Simulation summary

[LDA+U] rhombohedral antimony tritelluride, Li dopant on a Sb site (Li_Sb), site fraction 1/14: theoretical maximum bandgap in the neighbourhood of the Fermi energy = 0.311 eV, theoretical energy gap between occupied and unoccupied states = 0.000 eV; vs experiment: undoped Sb2Te3 (rhombohedral, R-3m): band gap 0.3 eV
[HSE06] K3FeO2 in P41212, S dopant on an O site (S_O), site fraction 1/8: theoretical maximum bandgap in the neighbourhood of the Fermi energy = 2.388 eV, theoretical energy gap between occupied and unoccupied states = 2.388 eV, total magnetic moment per cell = 12 Bohr magnetons, largest on-site spin moment = 2.724 Bohr magnetons
[optB88-vdW+U+SOC] delafossite AgAlO2 in R-3m, V substituting for Ag, 1 in 7 (remark: doubtful): theoretical maximum bandgap in the neighbourhood of the Fermi energy = 0.327 eV; vs experiment: undoped AgAlO2 (3-layer polytype, R-3m): band gap 3.2 eV (powder, diffuse reflectance)
[r2SCAN] Cd2Zn5S5Se2 in R3m, Sb dopant on a Se site (Sb_Se) (next to 1 Cd and 3 Zn), x_Sb = 12.5% (remark: doubtful: the moment doesn't fit the electron count, so bands are partly filled on this k-mesh): theoretical maximum bandgap in the neighbourhood of the Fermi energy = 0.717 eV, theoretical energy gap between occupied and unoccupied states = 0.000 eV
[HSE06] dicalcium aluminate (Ca2Al2O5) in Ima2, P dopant on an O site (P_O) (site 3 of 3), site fraction 1/20: theoretical maximum bandgap in the neighbourhood of the Fermi energy = 2.516 eV, theoretical energy gap between occupied and unoccupied states = 1.702 eV, total magnetic moment per cell = 1 Bohr magnetons, largest on-site spin moment = 0.387 Bohr magnetons
[HSE06] InGa4AlSb6 in Pm: theoretical maximum bandgap in the neighbourhood of the Fermi energy = 0.734 eV, theoretical energy gap between occupied and unoccupied states = 0.734 eV
[LDA+U] geikielite (magnesium metatitanate) in R-3, Si dopant on a Mg site (Si_Mg), site fraction 1/8: theoretical maximum bandgap in the neighbourhood of the Fermi energy = 3.129 eV, theoretical energy gap between occupied and unoccupied states = 0.000 eV; vs experiment: undoped MgTiO3 (R-3): band gap 3.7 eV (298 K)
[DD-PBE0] BaMnP2O7 in P-1: theoretical maximum bandgap in the neighbourhood of the Fermi energy = 6.830 eV, theoretical energy gap between occupied and unoccupied states = 6.830 eV, largest on-site spin moment = 4.418 Bohr magnetons